DFT results

[hybrid DFT (HSE06)] rhombohedral chromium(III) sulfide (R-3): computed VBM–CBM gap = 1.3 eV [experiment: band gap = 0.98 eV (powder, UV-Vis absorption)]
[DFT (r2SCAN)] La-Ni-Sn compound La2NiSn6 (Amm2): shear modulus μ = 42 GPa, Young's modulus E = 104 GPa
[hybrid DFT (HSE06)] monoclinic ferric arsenate (P2_1/c): computed E_g (direct) = 4.17 eV
[DFT (r2SCAN)] Ta-Au-Al compound Ta2AuAl3 (P6_3/mmc), (10-10)-oriented surface: work function Φ = 4.6 eV
[DFT (r2SCAN)] Hf3O13Pb3SrTe (R3m), spin-restricted: mass per unit volume = 8.58 g/cm^3, cohesive energy = 5.83 eV atom⁻¹
[r²SCAN+U] chromium vanadium oxide (CrVO3) (R-3): mass per unit volume = 5.05 g/cm^3, decomposition energy (negative if stable) = 1 meV per atom
[DFT (r2SCAN)] orthorhombic antimony trioxide (Pccn): bulk modulus K = 24 GPa [experiment: bulk modulus = 40 GPa (orthorhombic beta (valentinite), powder, 300 K, synchrotron XRD in diamond anvil cell)]
[DFT (r2SCAN)] Al2Cu2STe3 (C2): bulk modulus K = 62 GPa